Calculations on CsAuCaTe2 [Cmme] with r2SCAN+rVV10 yield a cell volume per atom of 38 Å^3/atom.
With GGA-PBEsol, we obtain for ordered In0.5Al0.25Ga0.25Se [#1] a directionally averaged hole effective mass (harmonic mean) of 0.301 m0, a G_Hill of 10.88 GPa, an E_Hill of 28.10 GPa, a max. Γ phonon freq. (computed cell) of 371.5 cm-1, a ΔH_mix relative to InAlSe2 (P-1) and InGaSe2 (P-1) of 1.068 meV per atom and a Voigt-Reuss-Hill Poisson ratio ν_VRH of 0.291.
Calculations on SrPbSO6 [P312] with PET-MAD-S 1.6 (machine-learned potential) yield a cell volume per atom of 13 Å^3/atom.
Calculations on PtFrH2 [#63] with r2SCAN-L yield a cell volume per atom of 23 Å^3/atom.
In the lab, unstrained InSb (F-43m) shows a volume of 34.12 Å³/atom (diffraction). With r2SCAN meta-GGA, we obtain for InSb [#63] (+3.6% isotropic strain within the (010) plane) a cell volume per atom of 30 Å^3/atom.
With r2SCAN0, we obtain for Sn4GeS4Se6 [P3m1] a calculated electronic band gap of 1.5 eV.
With r2SCAN meta-GGA, we obtain for CdZn2S3 [I-4m2] (+2.25% biaxial strain in the (001) plane) a cell volume per atom of 22 Å^3/atom.
With SCAN+rVV10, we obtain for AlGa2B2P5 [#160] an E_f of -0.3 eV/atom.